Calculated properties

crystal; space group; system; method; remark; result; experiment
LaSbO4; No. 15; -; DFT-HSE06; -; computed minimum vertical band gap 4.476 eV; -
Ag2ZnSnTe4; I-4; +2.25% biaxial strain in the (001) plane; evGW0@r²SCAN; -; computed minimum vertical band gap 0.771 eV; -
Zr3TiSSe7; No. 156; (0001) biaxial strain, ε = +1%; HSE06+D3; -; "computed minimum vertical band gap 0.957 eV; strain-induced change in total energy 2.189 meV atom⁻¹; average in-plane stress (σxx + σyy)/2 (tensile > 0) 1.374 GPa"; -
GaInAg2Te4; No. 82; under 4 GPa pressure; GW (G0W0@HSE06); -; computed minimum vertical band gap 1.591 eV; AgGa0.5In0.5Te2 (alloy, I-42d): band gap 1.16 eV (film, 295 K, optical absorption edge)
NbTe2Br2; No. 2; -; DFT (LDA); -; computed minimum vertical band gap 0.424 eV; -
HgSbOSe; C2; -; r²SCAN0; -; computed minimum vertical band gap 2.691 eV; -
CdAlSbTe; R3m; on the lattice of ZnAlSbTe; DFT-r2SCAN; -; computed minimum vertical band gap 2.037 eV; -
CaMg2Se3; P-3m1; on the lattice of CaMg2S3; RS-DDH; -; computed minimum vertical band gap 4.041 eV; -
Pb2SnS2Se; P3m1; -; PBEsol+SOC; doubtful: the gap is so narrow that the bands may be crossed or inverted; computed minimum vertical band gap 0.092 eV; -
AgPSnS4; No. 74; -; HISS+SOC; -; computed minimum vertical band gap 1.643 eV; -
BaMgC4; Cmmm; -; DFT-HSE06; -; computed minimum vertical band gap 3.458 eV; -
trigonal Se; -; (10-10) biaxial strain, ε = -0.75%; r²SCAN+D3(BJ); -; computed minimum vertical band gap 1.391 eV; unstrained Se (P3221): smallest direct gap 1.95 eV (at an unstated temperature)
trigonal AgC2N3; No. 152; +6.75% [0001]/[11-20] shear strain; DFT-HSE06; -; computed minimum vertical band gap 4.570 eV; -
LiZnSO4F; C2/c; -; GW (G0W0@r²SCAN); -; computed minimum vertical band gap 7.899 eV; -
LuAs2P; No. 6; -; DFT-HSE06; doubtful; computed minimum vertical band gap 0.534 eV; -
B20 FeSi; -; (001) biaxial strain, ε = +2%; DFT-PBEsol; doubtful: the gap is so narrow that the bands may be crossed or inverted; computed minimum vertical band gap 0.121 eV; unstrained FeSi (cubic FeSi (B20), P213): smallest direct gap 0.07 eV (single crystal, 7 K, spectroscopic ellipsometry)
Ga3AlBP5; R3m; -0.75% uniaxial strain along [11-20]; DFT-HSE06; -; "computed minimum vertical band gap 1.530 eV; strain-induced change in total energy 0.494 meV atom⁻¹; stress along the uniaxial loading direction (positive for tension) -1.137 GPa"; -
ZrSi2C3; Imm2; -; DFT-HSE06; -; computed minimum vertical band gap 1.114 eV; -
SnCd2SiP4; No. 82; +2.4% biaxial strain parallel to (110), zero out-of-plane strain; DFT-PBEsol; -; computed minimum vertical band gap 0.833 eV; -
wolframite TaInO4; No. 13; +4.5% [100]/[010] shear strain; DFT-PBEsol; -; computed minimum vertical band gap 3.826 eV; -
AlBP2; No. 156; -; DFT-HSE06; -; computed minimum vertical band gap 2.119 eV; -
Hf2N2Se; No. 194; -; DFT-HSE06; -; computed minimum vertical band gap 2.832 eV; -
CsSbF6; No. 225; -; DD-PBE0; -; computed minimum vertical band gap 13.36 eV; -
epsilon-Bi2O3; No. 56; (100) biaxial strain, ε = -3%; DD-r²SCANH; -; computed minimum vertical band gap 3.650 eV; unstrained Bi2O3 (β, tetragonal, P-421c): band gap 2.58 eV
Cd6MgSe5Te2; No. 160; -; DFT-HSE06; -; computed minimum vertical band gap 0.905 eV; -
AlInSc2N4; No. 10; under uniaxial strain of +3.6% in the [100] direction; DFT-r2SCAN; -; computed minimum vertical band gap 1.937 eV; -
Na2TaBiO6; R3; +1.6% biaxial strain in the (10-10) plane, other dimensions held; DFT-HSE06; -; computed minimum vertical band gap 2.682 eV; -
ZnSiN2; No. 122; under 2.5 GPa pressure; evGW0@PBEsol; -; computed minimum vertical band gap 4.885 eV; -
Sr4O2SBr2; C2/m; -; HISS; -; computed minimum vertical band gap 4.105 eV; -
orthorhombic BaSi2; No. 62; under uniaxial strain of +1.5% in the [001] direction; DD-r²SCANH; -; computed minimum vertical band gap 1.574 eV; BaSi2 (Pnma): smallest direct gap 1.39 eV (film, 500 nm, 295 K, direct absorption edge from photocurrent spectrum)
AsOF; No. 33; under uniaxial strain of +3% in the [001] direction; r²SCAN+D3(BJ); -; computed minimum vertical band gap 4.683 eV; -
InCd2AgS4; No. 121; fixed AgZn2InS4 cell; HSE12s; -; computed minimum vertical band gap 2.152 eV; -